Simulation summary

According to r2SCAN+D3(BJ), Nb₂MoS₅Se (Cm) has a volume of 19.3 Å³/atom.
At the DFT-PBEsol level, NiPt₂Pd (P4/mmm) shows a volume of 13.8 Å³/atom.
At the mBEEF level, c-Zr₃N₄ (I4̄3d) shows a volume of 11.1 Å³/atom. Experiment gives Zr3N4 (I-43d) a volume of 10.94 Å³/atom (diffraction).
At the DFT-HSE06 level, MgY₂ScN (P4/mmm) shows a volume of 21.5 Å³/atom.
At the DFT-r2SCAN level, ordered Hf₀.₅Ti₀.₅Ru (Fm3̄m) (biaxial ε_∥ = -1.2%, (001) plane) shows a volume of 15.4 Å³/atom.
At the revTPSS level, inverse Heusler Fe₂CoSi (F4̄3m) shows a volume of 10.6 Å³/atom.
At the DFT (LDA) level, Ba2Fe2Rh2SbAs3 (C2) shows a volume of 20.4 Å³/atom.
At the DFT-HSE06 level, Ti₆Ga₂O (P3̄m1) shows a volume of 14.6 Å³/atom.
According to DFT-r2SCAN, BaSn₂ (Imma) has a volume of 34.2 Å³/atom. In the lab, BaSn2 (P-3m1) shows a volume of 34.65 Å³/atom (293 K, diffraction).
According to DFT-r2SCAN, ordered Hg₀.₅Zn₀.₅S₀.₂₅Te₀.₇₅ (Pm) has a volume of 29.5 Å³/atom.
According to DFT-HSE06, Ca₂CuAuN (P4/mmm) has a volume of 18.7 Å³/atom.
At the MACE-MPA-0+D3(BJ) (machine-learned potential) level, Ba2LaNbO6 (R-3) shows a volume of 16.4 Å³/atom. In the lab, Ba2LaNbO6 (C2/m) shows a volume of 16.10 Å³/atom (diffraction).
According to r2SCAN+rVV10, CdZnAl3InO8 (Cm) has a volume of 10.8 Å³/atom.
According to DFT-r2SCAN, RhSn₂ (Fm3̄m) has a volume of 21.3 Å³/atom. Measurements on RhSn2 (I4/mcm) find a volume of 19.25 Å³/atom (diffraction).
At the Stillinger-Weber (force field) level, ordered Cd₀.₈Zn₀.₂S₀.₆Te₀.₄ (R3m) shows a volume of 26.8 Å³/atom.
At the DFT-PBEsol level, LaLuNb2O8 (Cm) shows a volume of 13.2 Å³/atom.